Calculated properties

K₂MoO(O₂)F₄ [#36] by r2SCAN+rVV10 -> incompressibility 24 GPa
Fe₃Al₂Si₃ [#2], temperature: 300, doping: 20 by scattering in proportion to the density of states in r2SCAN -> Seebeck coefficient at 300 K and an electron concentration of 10²⁰ cm⁻³ with a scattering rate proportional to the density of states -231 μV/K, thermopower at p = 10²⁰ cm⁻³ and T = 300 K with a scattering rate proportional to the density of states 101 μV/K
SiOS₃ [#144] by r2SCAN+rVV10 -> formation energy per atom -0.98 eV per atom
Mo₅Ga (112̄0) surface [#164] by the study of adsorption in HSE06+D4 (starting from r2SCAN's structures) -> HSE06+D4 adsorption energy of hydrogen -1.11 eV, HSE06+D4 adsorption energy of nitrogen -2.68 eV, hydrogen adsorption energy minus nitrogen adsorption energy using HSE06 with the D4 dispersion correction 1.57 eV
MgIn₂SiP₄ [#7] by r2SCAN+rVV10 -> formation energy per atom -0.42 eV per atom
MoSb₃ [#64] by r2SCAN+D4 -> formation energy per atom 0.02 eV per atom
Ga₅O₆N [#12] by HSE06 -> computed bandgap energy 3.70 eV
Y2Cu15 [R-3m], (01-12) surface by r²SCAN -> work function Φ 3.70 eV
FeNiB [C2] by r²SCAN -> incompressibility 241 GPa
La₅Ta₂O₁₂ [#12] by PBE0 -> largest site-resolved magnetic moment 0.17 Bohr magnetons, magnetisation μ0M 0.00 T, lowest energy among non-FM spin configurations, referenced to FM -4 meV per magnetic atom
MnCrZrO7 [P-3] by r2SCAN+U+rVV10 -> formation energy per atom -2.28 eV per atom
Sc₂TeSe [#160] by r2SCAN+rVV10 -> elastic shear modulus 49 GPa, elastic modulus (E) 122 GPa
Tm₃Pd₃Ga₈ (001) surface [#71] by r²SCAN -> Ead (intact H₂, r2SCAN) -0.22 eV
GeS [Ama2] by r2SCAN+rVV10 -> computed direct gap Eg^dir 1.38 eV; vs experiment: GeS (Pnma): smallest direct gap = 1.59 eV (single crystal, 295 K, photoreflectance)
2H-germanium diiodide by HSE06 -> computed bandgap energy 2.66 eV; vs experiment: band gap = 2.59 eV (optical measurement)
TlGa₉(OH)₁₀F₂₀ (010) surface [#2] by r²SCAN -> surface energy σ 0.81 J/m2
ScHf₅Pd₁₆Si₇ [#107] by LDA -> average volume per atom 14.7 Å3/atom
Ti₉V₁₅O₅₆ [#146] by r2SCAN+U (remark: the magnetic order is undecided) -> magnetization M 0.01 μB/atom
Ba₂ZnHfGeO₃ [#129] by PBEsol -> surface energy γ of the lowest-energy face in its most stable termination 0.32 J/m2, WF of the most easily formed facet in its most stable termination 1.96 eV
NaAc₃CdO₆ [#160] by r²SCAN -> ρ_calc 7.84 g/cm3, energy relative to the most stable decomposition products 82 meV atom⁻¹, cohesion energy 5.51 eV per atom
Bi₈Al₂CrSi₉O₃₆ [#6] by r²SCAN -> ρ_calc 5.49 g/cm3, energy relative to the most stable decomposition products 30 meV atom⁻¹, cohesion energy 5.45 eV per atom
Li₅TaO₅ [#12] by an optimally tuned hybrid (PBE-based) -> tuned short-range exact-exchange admixture 29.7 %, spread of the WF selected for tuning 1.02 Å²
Th₂CAs [#227] by r2SCAN+rVV10 -> average volume per atom 22.9 Å3/atom
Ca3La3RuPd5Sn3 [Amm2] by r²SCAN -> average volume per atom 23.4 Å3/atom
NaSiB3O7 [P21] by r2SCAN+rVV10 -> formation energy per atom -2.64 eV per atom
Cs4Cu21Au15 [P-3m1] by r2SCAN+rVV10 -> ρ_calc 8.49 g/cm3, energy relative to the most stable decomposition products 116 meV atom⁻¹, cohesion energy 3.68 eV per atom, total DOS at the Fermi energy 0.40 per eV per atom
BaSn₂Bi (101̄7) surface [#166] by r2SCAN+rVV10 -> surface energy σ 0.55 J/m2
mercuric telluride [#58] by the study of doping limits (r2SCAN+rVV10, against HSE06's band edges) -> p-type pinning level E_pin − E_VBM -0.17 eV, depth of the n-type pinning level below the bottom of the conduction band -0.11 eV
Mo₂₀FeSi₄₂ [#71] by r²SCAN -> incompressibility 215 GPa
LaPrF₆ [#150] by r2SCAN+rVV10 -> average volume per atom 13.3 Å3/atom
MgRu₂OsGeSi₃ [#2] by r²SCAN -> ρ_calc 8.24 g/cm3, energy relative to the most stable decomposition products 37 meV atom⁻¹, cohesion energy 5.50 eV per atom, total DOS at the Fermi energy 0.01 per eV per atom
KTaN₂ (001) surface [#129] by r2SCAN+rVV10 -> E_vac − E_VBM 3.00 eV